Simulation summary

cubic Ti2Rh6B (No. 225) by r2SCAN meta-GGA => lattice constant a 7.836 Å [experimental value: a = 7.819 Å (single crystal, single-crystal structure refinement)]
sphalerite-structure GaN:B (16.7 at.% of cations), cell and ions relaxed to zero stress, single Ga40B8N48 SQS cell by r2SCAN+rVV10 (remark: not checked against measurements) => lattice constant a 4.344 Å
wurtzite AlN with Mg on 25% of the cation sites and Zr on 25% of the cation sites, stress-free, one quasi-random Al24Mg12Zr12N48 cell by HSE06 hybrid DFT (remark: not checked against measurements) => lattice constant a 3.333 Å, lattice constant c 4.993 Å
wurtzite AlN with Zn on 8.33% of the cation sites and Hf on 8.33% of the cation sites, (0001) film at -2% biaxial strain, one quasi-random Al40Zn4Hf4N48 cell by GGA-PBEsol (remark: not checked against measurements) => lattice constant a 3.106 Å, lattice constant c 5.086 Å